First-principles data

## PdRu3V8 (P4/mmm)
DFT (PBEsol) results
calculated energy gap: 0.0 eV

## LuNbN2 (P63/mmc)
sX-LDA results
calculated energy gap: 0.5 eV

## Lu2Si2O7 (C2/m)
hybrid DFT (HSE06) results
calculated energy gap: 6.5 eV
observed: optical gap 7.15 eV (10 K, exciton peak in synchrotron VUV luminescence excitation)

## ordered InP0.4As0.6 (I-4m2)
DFT (PBEsol) results
calculated energy gap: 0.0 eV
observed: InP0.4As0.6 (alloy, F-43m): band gap 0.79 eV (film, 77 K, photoluminescence)